Computed values

r²SCAN gives tetragonal LaTiPO (P4/nmm) an imaginary dielectric function ε2 (interband only) at 3 eV of 6.2 and an imaginary dielectric function ε2 (interband only) at 5 eV of 8.3.

r²SCAN gives triclinic NaCuPu2O8 (P-1) a DOS at EF with SOC of 0.06 per eV per atom.

r²SCAN gives TiPd2Cu (Pmmn) a N_3d(EF) of Ti in states/(eV·Ti atom) of 1.04, a N_4d(EF) of Pd in states/(eV·Pd atom) of 0.14 and a N_3d(EF) of Cu in states/(eV·Cu atom) of 0.10.

r²SCAN gives monoclinic Ca2MgSbO6 (P21/c) a ⟨q_Bader⟩(Ca) of 1.61 e, a ⟨q_Bader⟩(Mg) of 1.77 e, a ⟨q_Bader⟩(Sb) of 3.06 e and a ⟨q_Bader⟩(O) of -1.34 e.

r²SCAN predicts that Mn2CoB2 (P4/mbm) has a volume scaling exponent of the magnetic moment of 0.80 and a B of 221 GPa.

r²SCAN gives monoclinic Y3CoAl (C2/m) a worst-axis ρ0λ of 62.5 ×10⁻¹⁶ Ω m².

r²SCAN gives monoclinic Pd2Cu2Ag2Au (C2/m) an imaginary dielectric function ε2 (interband only) at 0.5 eV of 67, an imaginary dielectric function ε2 (interband only) at 0.75 eV of 34, an imaginary dielectric function ε2 (interband only) at 1 eV of 20, an imaginary dielectric function ε2 (interband only) at 1.25 eV of 18, an imaginary dielectric function ε2 (interband only) at 1.5 eV of 18 and an imaginary dielectric function ε2 (interband only) at 2 eV of 14.

r2SCAN+rVV10 gives monoclinic AuSn2Se4 (Cc) a formation energy from the elements of -0.29 eV atom⁻¹.

r2SCAN+rVV10 predicts that monoclinic Pu2Cl5 (C2/c) has a cell volume per atom of 25.2 Å3/atom.

r²SCAN gives Sc2NiPtC (P4/mmm) a C11 of 257 GPa, a C12 of 66.3 GPa, a C13 of 94.4 GPa, a C33 of 364 GPa, a C44 of 50.0 GPa and a C66 of 63.6 GPa.

r2SCAN+U+rVV10 predicts that Tl2MnCl2F2 (I4/mmm) has an E above hull of 28 meV/atom, a calculated density of 6.39 g/cm3 and a ΔEf with SOC of -1.843 eV atom⁻¹.

r²SCAN gives Cs2SrPbF6 (Fm-3m) a n(Cs 5p) per atom summed over filled states of 5.9, a VBM-referenced center of mass of the occupied Cs 5p partial DOS of -6.89 eV, a n(Pb 6s) per atom summed over filled states of 1.9, a VBM-referenced center of mass of the occupied Pb 6s partial DOS of -4.39 eV, a n(Pb 6p) per atom summed over filled states of 0.7 and a VBM-referenced center of mass of the occupied Pb 6p partial DOS of -3.43 eV.

GW (G₀W₀@r2SCAN) gives monoclinic Ge(SeO3)2 (P21/c) a calculated smallest valence-to-conduction band separation at the same k-point of 6.91 eV, a spectral weight of the quasiparticle peak at the VBM of 0.78, a renormalisation factor Z at the conduction-band minimum of 0.82, a calculated electronic band gap Eg with SOC included of 6.82 eV and a calculated direct gap Eg,dir with spin-orbit coupling included of 6.91 eV. As measured, it has a band gap of 5.27 eV (powder, optical diffuse reflectance).

r²SCAN predicts that rhombohedral DyNi3Al9 (R32) (remark: metallic, and in good metals electrons carry most of the heat) has a K/G of 1.32, a P-wave velocity VP of 7.01 km s⁻¹, a shear wave velocity of 4.30 km s⁻¹, an average sound velocity of 4.75 km s⁻¹, a Debye characteristic temperature of 562 K and an amorphous limit of the lattice thermal conductivity of 1.4 W/(m K).

HSE06 gives monoclinic PbAcCuS3 (P21/m) a calculated energy band gap of 2.32 eV.

r2SCAN+rVV10 gives monoclinic Rb3Al2P3 (P21/m) an energy separation between the two highest valence bands of 0.20 eV.